Compound; Symmetry; experimental value; Method; Remark; Result
HfTiAs; I4/mmm; -; r2SCAN; -; "theoretical density 9.67 g/cm3; cohesive energy per atom 5.63 eV per atom; density of states at the Fermi level 0.436 per eV per atom"
Ba12Cr10O25(BO3)2; P-6; -; r2SCAN+U; -; atomic volume 14.6 Å³/atom
Ge2Si2BiAs5; P-3m1; -; HSE06; -; theoretical minimum direct band gap 0.82 eV
LiMn2Rh5Sb2; R3m; -; r2SCAN; -; bulk modulus K 168 GPa
ReMnSi; P-62m; -; r2SCAN; -; ΔH_f -0.28 eV per atom
lanthanum manganite (LaMnO3); Pnma; formation enthalpy = -1425 kJ/mol (298.15 K, experimental standard enthalpy); PBE+U; -; ΔH_f -2.90 eV per atom
TiVO4; Cmmm; -; r2SCAN; the magnetic order is undecided; net spin moment 0.17 μ_B/atom
GaAsO3; P21; -; r2SCAN+rVV10; -; net spin moment 0.00 μ_B/atom
CsLi3Zn2Se4; I-4m2; -; HSE06; -; theoretical minimum direct band gap 3.03 eV
mercury(II) metavanadate (HgV2O6); C2/c; HgV2O6 (Pbca): volume = 11.69 Å³/atom (293 K, diffraction); r2SCAN+rVV10; -; atomic volume 12.0 Å³/atom
Ba2FeAl3O8; P3; -; r2SCAN+U; the magnetic order is undecided; net spin moment 0.36 μ_B/atom
CaNbO3; P-1; -; HSE06; -; theoretical minimum direct band gap 1.89 eV